Task: estimate the MACE-MPA-0 (machine-learned potential) result for Fe3Ni3O8 in Imm2.
Answer: K_0 154 GPa

Q: What does DFT-PBEsol give for tetragonal WSi2 in I4/mmm?
A: The K_0 is 233 GPa.
In experiments on it, the bulk modulus is 222 GPa.

Q: What does DFT-PBE give for hexagonal diamond Si in P6_3/mmc?
A: The K_0 is 88 GPa.
As measured, Si (diamond, Fd-3m) has a bulk modulus of 98 GPa.

Q: What does DFT-r2SCAN give for HgCd2Te3 in I-4m2?
A: The K_0 is 40 GPa.

Task: estimate the PET-OMat-S (machine-learned potential) result for Cd2SSe in P3m1.
Answer: K_0 49 GPa

Q: What does DFT-PBE give for GaSc3N4 in Pm-3m (using the Sc3InN4 cell parameters)?
A: The K_0 is 146 GPa.

Task: estimate the MACE-MPA-0 (machine-learned potential) result for B4 MgS.
Answer: K_0 55 GPa
Measurements on MgS (Fm-3m) find a bulk modulus of 78.9 GPa (powder, high-pressure equation of state).

Q: What does PET-MAD-S 1.6+D3(BJ) (machine-learned potential) give for Ga3InTe4 in P3m1?
A: The K_0 is 28 GPa.

Q: What does DFT-PBEsol give for GaTh in Cmcm?
A: The K_0 is 85 GPa.

Q: What does DFT-PBEsol give for Li3Cd in Fm-3m?
A: The K_0 is 24 GPa.

Q: What does SevenNet-l3i5 (machine-learned potential) give for Ni3Fe5 in Cmmm?
A: The K_0 is 142 GPa.

Q: What does PBE+D3 give for Al3As2Sb in I-4m2?
A: The K_0 is 63 GPa.

Q: What does DFT-PBE give for Sn4SSeTe2 in P2/m?
A: The K_0 is 45 GPa.

Q: What does MACE-MPA-0 (machine-learned potential) give for Sn2NiCu5 in Pmm2?
A: The K_0 is 117 GPa.

Q: What does DFT-PBEsol give for Ru2NbMo in P4/mmm?
A: The K_0 is 277 GPa.

Q: What does DFT-PBE give for WRu3 in Pm-3m (on the lattice of NbRu3)?
A: The K_0 is 281 GPa.

Task: estimate the PET-OMAD-S (machine-learned potential) result for Al2InP3 in P3m1.
Answer: K_0 76 GPa

Q: What does SevenNet-l3i5 (machine-learned potential) give for ZrNbSr2O6 in P4/mmm?
A: The K_0 is 155 GPa.

Q: What does DFT-r2SCAN give for GaAl2As2Bi in P3m1?
A: The K_0 is 60 GPa.

Q: What does DFT (LDA) give for CuAu-ordered InAgSe2 in P-4m2?
A: The K_0 is 61 GPa.
Experiment gives InAgSe2 (chalcopyrite, I-42d) a bulk modulus of 42 GPa.

Q: What does PET-OMat-S (machine-learned potential) give for TiNbSi4 in F222?
A: The K_0 is 157 GPa.

Q: What does SevenNet-0 (machine-learned potential) give for Cd3Mg4O7 in Imm2?
A: The K_0 is 104 GPa.

Task: estimate the DFT-r2SCAN result for Pb2GaSbO6 in P4/mmm.
Answer: K_0 170 GPa

Q: What does SevenNet-l3i5 (machine-learned potential) give for GaSc2N3 in I4/mmm?
A: The K_0 is 199 GPa.

Task: estimate the PET-MAD-S 1.6 (machine-learned potential) result for InCuAsCl in I2_12_12_1.
Answer: K_0 44 GPa

Task: estimate the DFT-PBE result for NbO in Pm-3m.
Answer: K_0 244 GPa

Q: What does GFN1-xTB (tight binding) give for HfSi4C5 in I-4?
A: The K_0 is 178 GPa.

Q: What does DFT-PBEsol give for In2GaN3 in Imm2?
A: The K_0 is 150 GPa.

Q: What does PET-OMat-S (machine-learned potential) give for Ti4TaN5 in P-6m2?
A: The K_0 is 268 GPa.

Q: What does MACE-MPA-0 (machine-learned potential) give for AlGa2In2N5 in R-3m?
A: The K_0 is 200 GPa.

Q: What does MACE-MPA-0 (machine-learned potential) give for NbSc2O5 in Cmc2_1?
A: The K_0 is 147 GPa.

Task: estimate the PET-OMAD-S (machine-learned potential) result for Zr4SiC in Imma.
Answer: K_0 81 GPa